Crystal & Space group & Functional & Volume [Å³ per atom] & experiment \\
\hline
Ag4PdNiSn2 & Pm & SevenNet-0 (machine-learned potential) & 17.7 & - \\
rutile vanadium dioxide & P42/mnm, no. 136 & GGA-PBE & 10.0 & volume = 9.77 Å³/atom (diffraction) \\